Simulation summary

Compound & Space group & Case & Method & Remark & Result & experiment \\
\hline
Ir2PdSn4 & R-3m & 193Ir Mössbauer spectrum & DFT (r2SCAN) & - & δ(Ir) relative to metallic Ir 0.03 mm/s & - \\
Hg2Fr3F7 & I4/mmm & - & DFT (r2SCAN) & - & nearest-neighbour Hg–F distance 2.25 Å; nearest-neighbour Fr–F distance 3.06 Å & - \\
C7H6CoN4 & C2/c & - & r2SCAN+rVV10 shifted to the HSE06 gap & - & n(0) 1.68; optical dielectric constant 2.81; n(589 nm) 1.71; birefringence in the long-wavelength limit 0.167; birefringence at 589 nm 0.179; Abbe value 30 & - \\
Ni2GdCaP2 & P6_3/mmc & - & DFT (r2SCAN) & - & Gd 5d orbital occupancy per atom 2.1; Gd 4f orbital occupancy per atom 7.1; centroid of the occupied Gd 4f PDOS (E_F = 0) -5.04 eV; Ni 3d orbital occupancy per atom 8.9; centroid of the occupied Ni 3d PDOS (E_F = 0) -1.88 eV; P 3p orbital occupancy per atom 4.2 & - \\
CuCa2Po4O10Cl2 & P-1 & - & r2SCAN+U & - & Cu 3d orbital occupancy per atom 9.2; copper 3d band centre (filled states only, valence band top at zero) -3.23 eV; Po 6p orbital occupancy per atom 1.8; polonium 6p band centre (filled states only, valence band top at zero) -4.08 eV; Cl 3p orbital occupancy per atom 5.7; chlorine 3p band centre (filled states only, valence band top at zero) -1.71 eV & - \\
Ta2Ba4O9 & C2/c & - & DFT (r2SCAN) & - & V/N 16.6 Å^3/atom & Ta2Ba4O9 (P63/m): volume = 17.83 Å³/atom (diffraction) \\
Pd3Pt3Cu2 & Pmmm & - & DFT (r2SCAN) & metallic, and in good metals electrons carry most of the heat & B/G ratio 3.33; longitudinal elastic wave velocity (v_l) 4.44 km/s; sound velocity v_T (shear mode) 2.06 km/s; average sound velocity 2.32 km/s; Debye temperature θ_D 284 K; κ_min 0.81 W/m-K & - \\
Pd2Ca3Sb4 & C2/m & - & r2SCAN+rVV10 & - & formation energy -0.87 eV per atom & - \\
PtFr4O4 & I4/m & - & r2SCAN+rVV10 & - & μ_0M_s 0.10 T; spin polarization P at the Fermi energy -100 % & - \\
RuTiTe & F-43m & - & hybrid DFT (HSE06) & - & calculated E_g 1.67 eV & - \\
PaCaLiS4 & Imma & - & r2SCAN+SOC & - & SOC-corrected r2SCAN band gap 1.70 eV & - \\
V3Sc2O8 & P-1 & - & r2SCAN+U & - & mean Sc Bader volume 8.9 Å3; mean V Bader volume 7.4 Å3; mean O Bader volume 12.8 Å3 & - \\
calcium titanate-type Al2MgO4 & - & - & DFT (r2SCAN) & - & mean Bader effective charge Q_B of Mg 1.77 e; mean Bader effective charge Q_B of Al 2.59 e; mean Bader effective charge Q_B of O -1.73 e & - \\
RbTlIBr & P4/mmm & - & r2SCAN+rVV10 & - & Rb 4p orbital occupancy per atom 6.0; rubidium 4p band centre (filled states only, valence band top at zero) -9.93 eV; Tl 6s orbital occupancy per atom 2.0; thallium 6s band centre (filled states only, valence band top at zero) -4.04 eV; Tl 6p orbital occupancy per atom 0.8; I 5p orbital occupancy per atom 5.6 & - \\
SnPd5Mg6 & Immm & - & DFT (r2SCAN) & - & resistivity–mean free path product along the worst axis 13.9 ×10⁻¹⁶ Ω m² & - \\
Zn2La3Ge4 & C2/m & - & DFT (r2SCAN) & - & 400–700 nm absorption cross section per volume of a sphere in water in the small-particle limit 15 μm²/μm³; 700–1350 nm absorption cross section per volume of a sphere in water in the small-particle limit 5.1 μm²/μm³ & - \\